Calculated properties

* K2SrTh2Mo6O24 (#2): r2SCAN V/N 14 Å³ per atom [experiment: volume = 14.57 Å³/atom (293 K, diffraction)]